Compound & Space group & Theory & Remark & Result & lab value \\
\hline
Ti$_{3}$Ag & I4/mmm, #139 & PET-OMat-S (machine-learned potential) & - & volume 17 Å³/atom & Ti3Ag (P4/mmm): volume = 17.31 Å³/atom (diffraction) \\
rhombohedral CaN$_2$Sn & R$\bar{3}$m & DFT-PBEsol & doubtful: the gap is so narrow that the bands may be inverted & electron effective mass 0.22 m_e & - \\